DFT results

crystal; space group; method; longitudinal speed of sound [km/s]; transverse speed of sound [km/s]; Debye temperature [K]; measured
Al (aluminum); -; optB88-vdW; 6.09; 2.89; 379; longitudinal speed of sound 6.42 km/s (polycrystal, 295 K), transverse speed of sound 3.04 km/s (298 K), Debye temperature 420 K (fcc, approximate)
Yb (ytterbium); No. 225; RPBE; 2.08; 1.25; 114; "Yb (fcc, Fm-3m): longitudinal speed of sound 1820 m/s, or 1.82 km/s; Yb (phase not stated): Debye temperature 120 K (low temperature limit)"